Computed values

| compound | symmetry | case | experiment | theory | remark | result |
|---|---|---|---|---|---|---|
| Pd2Se6Te | R-3, #148 | wavelength: 633, thickness: 10 | - | r2SCAN, for the best-conducting or the mean polarisation | above a zero of ε1 at 6.28 eV that is too damped to count | E_pl of the lowest plasmon mode (best-conducting or average polarization) 21.43 eV |
| BeGePt | F-43m, #216 | - | - | PBE | - | ΔE_f -0.3 eV atom⁻¹ |
| cesium hexafluorotitanate | P-3m1, #164 | - | - | r2SCAN | - | clamped-ion dielectric permittivity ε(∞) 2.36; lowest Γ-point optical vibrational wavenumber 57 1/cm; wavenumber of the highest vibrational mode at the Brillouin zone center with TO–LO splitting 647 1/cm |
| MgGeP2O8 | C2/m | temperature: 300 | - | Boltzmann equation in PET-MAD (on a structure that the potential relaxed and DFT didn't) | - | average phonon thermal conductivity at 300 K from Boltzmann transport with an ML potential 8.60 W/m-K; lattice contribution to the thermal conductivity at 300 K, maximum over all directions (Boltzmann transport, machine-learnt potential) 11.60 W/m-K; smallest eigenvalue of κ_lat (ML potential, phonon BTE, T = 300 K) 3.80 W/m-K; highest-to-lowest directional ratio of lattice thermal conductivity κ_l at 300 K obtained by solving the BTE with a machine learning potential (MLP) 3.03; average isotopically pure lattice thermal conductivity at 300 K (BTE, machine-learning potential) 8.70 W/m-K; mean ratio of phonon linewidth to phonon frequency at 300 K from the Boltzmann equation with MLIP force constants 1.9 % |
| O3TeTh2 | P4/nmm, #129 | temperature: 300 | - | Boltzmann equation in PET-MAD (on a structure that the potential relaxed and DFT didn't) | - | phonon mean free path at which the normalized cumulative κ_L reaches 0.5 (BTE with an MLFF, T = 300 K) 22.6 nm |
| NaPbBi | Cmmm | - | - | r2SCAN+rVV10 | - | calculated bandgap 0.0 eV |
| CaCs2SiTe4 | I-42m, #121 | - | - | DD-r2SCANH with spin-orbit coupling | - | calculated bandgap 2.8 eV |
| MoO7TeZn2 | P2_1, #4 | - | - | r2SCAN with independent particles and HSE06's gap, at 589 nm | - | birefringence at 589 nm (if below the direct band gap) 0.030; refractive index n at 589 nm (below the direct band gap) 2.05 |
| FO3SnTa | Cc, #9 | - | - | HSE06 | - | calculated minimum vertical gap between the valence and conduction bands 3.16 eV |
| sulphotsumoite (Bi3STe2) | - | - | - | r2SCAN+rVV10 | - | average volume per atom 32 Å^3/atom |
| C23Cd12Si23 | P3m1, #156 | wavelength: 450, thickness: 10 | - | PBEsol | - | plasma energy (minimum over polarisation directions) 0.00 eV; second-highest principal plasma energy divided by the highest 1; reflectivity at 450 nm 33 %; plasmonic FOM (−Re ε/Im ε) at 450 nm 0.30; lightness in CIE L*a*b* colour space 81; a* (redness/greenness) 1 |
| AsCd6 | P4/mmm, #123 | - | - | r2SCAN+rVV10 | - | ΔE_f 0.0 eV atom⁻¹ |
| Na3RhSi | P4/nmm, #129 | - | - | a learned potential, harmonic, on a structure that the potential relaxed and DFT didn't | - | MLIP-predicted lowest ω_opt(Γ) (< 0 if imaginary) 45 1/cm; highest zone-centre mode wavenumber from an ML force field neglecting LO/TO splitting 348 1/cm; lowest cell-doubling zone-boundary phonon frequency (MLIP, imaginary modes shown as negative) 14 1/cm; largest imaginary phonon frequency from a machine-learning potential (given as negative, 0 if none) 0 1/cm; phonon ω_max (MLIP) 379 1/cm; average phonon frequency from a machine-learning interatomic potential 166 1/cm |
| NaSbBr2F2 | P-1 | - | - | r2SCAN | - | ε_elec from r2SCAN 3.36 |
| SnSr4Te5 | Imm2, #44 | gap: HSE06, wavelength: 589, thickness: 500 | - | r2SCAN with independent particles and HSE06's gap, at long wavelengths | - | independent-particle refractive index in the long-wavelength limit 2.78; IPA birefringence Δn(0) in the static limit 0.283 |
| PtBi2 | Fm-3m | - | PtBi2 (Pa-3): volume 25.08 Å³/atom (diffraction) | r2SCAN+rVV10 | - | average volume per atom 26 Å^3/atom |